Simulation summary

Crystal, Space group, Method, Result, expt.
NbO₂Cl, "P2₁/m, #11", r2SCAN+rVV10, frequency of the lowest-lying optical mode 68 cm-1; highest phonon frequency at Γ with the non-analytical term correction 929 cm-1; summed width of the hyperbolic frequency windows 508 cm-1; frequency of the softest polar mode 98 cm-1, -
KP₈, "P2/c, #13", HSE06 with spin-orbit coupling, calculated band gap Eg 2.20 eV, -
Bi₂Ga₄O₉, "Pbam, #55", r²SCAN, calculated band gap Eg 3.41 eV, band gap = 2.75 eV (powder)
TiAs, "P6₃/mmc, #194", r²SCAN, atomic volume 17.3 Å³/atom, -